DFT-r2SCAN run on Ni2BeZn in Fm-3m finished: calculated E_gap = 0.00 eV
DFT-r2SCAN run on monoclinic Be4SiN4 in Cm, no. 8 finished: calculated E_gap = 4.29 eV
DFT-r2SCAN run on tetragonal Ni2FeTa6 in I4/mcm, no. 140 finished: calculated E_gap = 0.00 eV
DFT-HSE06 run on rhombohedral Sn2HgPdSc2 in R3m, no. 160 finished: calculated E_gap = 0.23 eV
DFT-r2SCAN run on orthorhombic Al2NiCaH2 in Pmmn, no. 59, no spin finished: calculated E_gap = 0.00 eV
r²SCAN+rVV10 run on rhombohedral La2Ba3Sb2Se3 in R3m, no. 160 finished: calculated E_gap = 0.43 eV
DFT-HSE06 run on rhombohedral BiTlTe2 in R-3m, no. 166 finished: calculated E_gap = 0.76 eV
DD-r²SCANH with spin-orbit coupling run on FrRbHfF6 in Cm finished: calculated E_gap = 11.66 eV
DFT-HSE06 run on rhombohedral TiNiAc2O6 in R-3, no. 148 finished: calculated E_gap = 4.57 eV
DFT-r2SCAN run on triclinic MoLaO4Br in P-1, no. 2 finished: calculated E_gap = 2.51 eV
DFT-HSE06 run on ZnSn2Cl6 in P21/c finished: calculated E_gap = 4.07 eV
DD-RSH-CAM with spin-orbit coupling run on Mg2PI in R-3m finished: calculated E_gap = 1.90 eV
DFT-r2SCAN run on orthorhombic Ni2Ba3F10 in Amm2, no. 38 finished: calculated E_gap = 3.29 eV
GW (G0W0 from r²SCAN) run on rhombohedral SnP2S6 in R3, no. 146 finished: calculated E_gap = 2.43 eV; vs measured: band gap 2.3 eV (layered rhombohedral R3, single crystal, UV-Vis-NIR transmission)
DFT-HSE06 run on cubic ordered Cs0.5Rb0.5PaS3 in Fm-3m, no. 225 finished: calculated E_gap = 2.11 eV
GW (G0W0 from r²SCAN) run on rock-salt CaO in Fm-3m finished: calculated E_gap = 6.45 eV; vs measured: band gap 6.9 eV (direct, from optical data)